DFT results

NiO8ICl in R3, #146 by LDA => highest spin magnetic moment among all atomic sites 1.544 Bohr magnetons
Ge2VSbSe5 in P3m1, #156 by HSEsol => highest spin magnetic moment among all atomic sites 1.952 Bohr magnetons
MnBr2 in C2/m, #12, 0.5 GPa by GGA-PBE => highest spin magnetic moment among all atomic sites 4.281 Bohr magnetons; vs experimental value: MnBr2 (trigonal, P-3m1) at ambient pressure: ordered moment = 5 μB (for Mn, 1.35 K)
Li2Cu3F6 in C2/m, #12 by GGA-PBEsol => highest spin magnetic moment among all atomic sites 0.349 Bohr magnetons
SrMnAs2O7 in P-1, #2 by r²SCAN => highest spin magnetic moment among all atomic sites 4.580 Bohr magnetons
TiGaO3 in R3c, #161 by HSE => highest spin magnetic moment among all atomic sites 0.696 Bohr magnetons
Mn2P2S3Se3 in Cm, #8 by rev-vdW-DF2 => highest spin magnetic moment among all atomic sites 4.142 Bohr magnetons; vs experimental value: MnPS1.5Se1.5 (alloy, layered rhombohedral, MnPSe3 type, R-3): ordered moment = 4.37 μB (for Mn, 15 K, neutron magnetic PDF)
KCrP2O7 in C2, #5, lattice parameters set to KCrAs2O7 values by GGA-PBEsol => highest spin magnetic moment among all atomic sites 2.846 Bohr magnetons
Ba2NiSeO6 in Fm-3m, #225 by PBE+U => highest spin magnetic moment among all atomic sites 1.800 Bohr magnetons
Ba3VMnO8 in R3m, on the lattice of Sr3VMnO8 by LDA+U => highest spin magnetic moment among all atomic sites 1.759 Bohr magnetons
Ti3VO8 in Cm, #8, -1.5% equibiaxial strain in (001) by PBE+U => highest spin magnetic moment among all atomic sites 1.027 Bohr magnetons
LiGd3GeS7 in P6_3, #173 by PBE+U => highest spin magnetic moment among all atomic sites 6.860 Bohr magnetons